Simulation summary

compound	space group	case	expt.	functional	remark	result
LiPd2Ga	Fm-3m	on the lattice of LiPd2Sn	-	PBEsol	-	mean NN distance 2.708 Å; mean Ga-site bond distance (CN = 8) 2.708 Å
NbWMo2	P2/m	+1% biaxial strain in the (001) plane	-	PET-OMat-S (machine-learned potential)	-	strain energy per atom 3.592 meV per atom; mean in-plane stress (negative in compression) 3.446 GPa
ScAlAs2	P4/mmm	-	-	LDA	-	average volume per atom 19.0 Å³ per atom
zinc-blende cadmium telluride	F-43m	+2% biaxial strain in the (111) plane, other dimensions held	unstrained CdTe (F-43m): highest zone-centre phonon = 141 cm⁻¹ (Raman scattering)	CHGNet 0.3.0+D3(BJ) (machine-learned potential)	without LO-TO splitting	highest optical phonon frequency at Γ 107 cm-1
TiZrPTe2	-	ultrathin sheet	-	PBE	-	DOS within ~0.2 eV of E_F 0.452 states/eV per atom
4H-silicon carbide	-	-	-	PBEsol	-	structural energy difference relative to the R3m form -0.01 meV per atom
sodium manganese trifluoride	Pm-3m	-	-	MACE-MPA-0 (machine-learned potential)	-	polycrystalline shear modulus in the Voigt-Reuss-Hill approximation 25.87 GPa; Young's modulus E in the Hill approximation 68.20 GPa; highest Gamma-point phonon wavenumber of the calculated cell 512.7 cm-1; Poisson's ratio (Hill) 0.318; longitudinal wave velocity of the polycrystalline aggregate 5.684 km/s; transverse acoustic velocity v_T in polycrystalline form 2.936 km/s
SnPtSe4	P2/c	-	-	rev-vdW-DF2	-	ΔE_f -0.38 eV per atom
RhCd2	P4/mmm	-0.8% biaxial strain in the (001) plane	-	PBEsol	-	average volume per atom 20.2 Å³ per atom
CuAu-I ordered InGaAs2	P-4m2	-	-	PET-OMAD-S+D3(BJ) (machine-learned potential)	-	polycrystalline shear modulus in the Voigt-Reuss-Hill approximation 28.62 GPa; Young's modulus E in the Hill approximation 74.57 GPa; elastic modulus C11 108.4 GPa; elastic modulus C12 28.72 GPa; elastic modulus C13 50.74 GPa; elastic modulus C33 89.94 GPa
SnSi2C3	Cm	-	-	PBE	-	hole effective mass m_h* harmonically averaged over directions 0.449 m_e; polycrystalline shear modulus in the Voigt-Reuss-Hill approximation 132.3 GPa; Young's modulus E in the Hill approximation 317.1 GPa
In2Ga2Se3Te	-	ultrathin sheet, +1.5% biaxial strain in its plane	-	HSE06@PBE	-	theoretical E_g (direct) 1.820 eV